With DFT (LDA), we obtain for AgLaSTe in P2₁/c (-1.6% biaxial strain in the (010) plane) a calculated direct gap Eg,dir of 0.466 eV.
Calculations on HfSSe in P3m1 with SevenNet-0+D3(BJ) (machine-learned potential) yield a V/N of 22 Å3/atom.
With DFT-PBE, we obtain for Pd₂Pt₃Fe in Pmmm (remark: doubtful: the average over energy may be far from the value at the Fermi level itself, and can even change the other way) a N(E) within ~0.4 eV of EF of 1.191 states/eV per atom and a degree of spin polarisation around EF of -13.07 %.
Calculations on SnK₂F₄ in I4/mmm with DFT-PBEsol yield a V/N of 21 Å3/atom.
With PET-MAD-S 1.6 (machine-learned potential), we obtain for YScO₃ in R3c (-1.5% uniaxial strain along [0001]) a V/N of 13 Å3/atom.
Calculations on ZrTiSi2 in P21/m with DFT-PBE yield an average distance from the Zr site to its 7 nearest neighbors of 2.739 Å.
With DFT-PBEsol, we obtain for TiZrCr₂N₄ in Pmm2 (+1.5% uniaxial strain along [010]) a length of lattice vector a of 3.042 Å, a lattice parameter b of 4.336 Å, a unit-cell parameter c of 5.857 Å, a theoretical density of 6.429 g cm⁻³, a mean NN distance of 2.071 Å and a distance from nitrogen to the closest atom in its first coordination shell of 2.026 Å.
Calculations on CsLuC2O6 in C2/c (+2% uniaxial strain along [100]) with DFT-PBEsol yield a strain energy of 0.485 meV/atom and a longitudinal stress in uniaxial tension (+) or compression (−) of 0.691 GPa.
Calculations on a sheet of Hf2ZrS5Se with WC yield a calculated direct gap Eg,dir of 0.930 eV.
Calculations on ordered InSe₀.₅S₀.₅ in Pm with PBE+D3(BJ) yield a distance from selenium to the closest atom in its first coordination shell of 2.649 Å and a distance from selenium to the furthest atom in its first coordination sphere of 2.656 Å.
With DFT (r2SCAN), we obtain for ordered Hf₀.₁₂₅Ti₀.₈₇₅Si in Pm (-1% uniaxial strain along [010]) a length of lattice vector a of 8.271 Å, a lattice parameter b of 3.615 Å, a unit-cell parameter c of 8.306 Å, a theoretical density of 5.116 g cm⁻³, a mean NN distance of 2.480 Å and a distance from hafnium to the closest atom in its first coordination shell of 2.623 Å.
With PET-OMAD-S (machine-learned potential), we obtain for ZnAgCd₂ in Fm3̄m (remark: without LO-TO splitting) a highest-frequency Γ mode without LO–TO splitting of 136 cm-1.
Calculations on AlZnScO₄ in R3m with AM05 yield an effective mass of electrons of 0.40 m₀.
With PBE+U, we obtain for FeKP₃O₉ in R3 a net magnetic moment μ of 0.3 μB per atom.
With PBE+D3, we obtain for a free-standing 2D crystal of Bi₂Te₂Se (+1.5% biaxial strain in its plane) a hole effective mass mh* harmonically averaged over directions of 0.633 m₀, a strain energy of 3.579 meV/atom and an average in-plane stress (tensile positive) of 1.140 N/m.
With rev-vdW-DF2, we obtain for TiSiC₂ in R3m a calculated direct gap Eg,dir of 1.351 eV.
Calculations on MnO in C2/m with DFT-PBE yield a net magnetic moment μ of 1.8 μB per atom.
With DFT-PBE, we obtain for CuPt-ordered In₀.₅Ga₀.₅Sb (+2% uniaxial strain along [0001]) a strain energy of 2.883 meV/atom and a longitudinal stress in uniaxial tension (+) or compression (−) of 1.430 GPa.
Calculations on wurtzite GaP in P63mc (+4.5% biaxial strain in the (11-20) plane) with DFT-PBEsol yield a strain energy of 43.59 meV/atom and an average in-plane stress (σxx + σyy)/2 (tensile > 0) of 7.423 GPa.
Calculations on GaMnPt₂ in Fm3̄m (on the lattice of Co2MnGa) with DFT-PBEsol yield a highest spin moment of any atom of 3.095 μB.
Calculations on BaSrHf2O6 in P4/mmm (+1.6% biaxial strain in the (110) plane) with PET-OMAD-S (machine-learned potential) yield a V/N of 14 Å3/atom.
Calculations on RuFe in P4/mmm (-0.5% uniaxial strain along [100]) with DFT-PBEsol (remark: doubtful) yield a unit-cell parameter c of 3.554 Å, a theoretical density of 11.16 g cm⁻³, a mean NN distance of 2.538 Å, a distance from iron to the closest atom in its first coordination shell of 2.538 Å, a distance from iron to the furthest atom in its first coordination sphere of 2.570 Å and a mean strain normal to the load axis of 0.125 %.
Calculations on Ti₂NbHfSi₄ in Pmmm (at 2.5 GPa) with DFT-PBEsol yield a V/N of 15 Å3/atom.
Calculations on NiPdSi₂ in Pmn2₁ with LAK (remark: doubtful: it includes the strain energy of another functional's geometry) yield a ΔEf of -0.3 eV/atom.
With DFT-PBEsol, we obtain for Mg4SnSiO8 in F-43m a Voigt-Reuss-Hill Poisson ratio ν_VRH of 0.283, a polycrystalline longitudinal sound velocity of 7.964 km s⁻¹, a polycrystalline shear wave velocity of 4.382 km s⁻¹ and a Debye temperature ΘD from the average sound velocity of 665.9 K.
Calculations on ZrH₂ in Fm3̄m (on the lattice of TiH2) with DFT-PBE yield a N(E) within ~0.2 eV of EF of 0.370 states/eV per atom, a Fermi-surface average of vF of 3.064 10⁵ m/s, a c11 of 217.7 GPa, a c12 of 375.8 GPa and a c44 of -73.41 GPa.
Calculations on zinc-blende Si₀.₅Ge₀.₅ (+0.8% biaxial strain in the (110) plane) with GFN1-xTB (tight binding) (remark: without LO-TO splitting) yield a highest-frequency Γ mode without LO–TO splitting of 329 cm-1. As measured, Si0.5Ge0.5 (diamond-type random alloy, Fd-3m) has a highest zone-centre phonon of 490 cm⁻¹ (film, 300 K, Raman scattering).
With PBE+D3(BJ), we obtain for WSTe in R3m (at 1 GPa) a V/N of 20 Å3/atom.
With HSE06@PBE, we obtain for NbTaO₅ in Pm (at 4.5 GPa) a calculated bandgap of 3.8 eV.
With hybrid DFT (HSE06), we obtain for ScGaO₃ in Cm (on the lattice of GaAlO3) a calculated bandgap of 5.2 eV.
With DFT (r2SCAN), we obtain for Al₂CoRh in P4/mmm a net magnetic moment μ of 0.1 μB per atom.
Calculations on ordered CdS₀.₅Se₀.₅ in R3̄m with DFT-PBE yield a length of lattice vector a of 3.963 Å, a unit-cell parameter c of 19.45 Å, a theoretical density of 6.323 g cm⁻³ and a mean NN distance of 2.787 Å.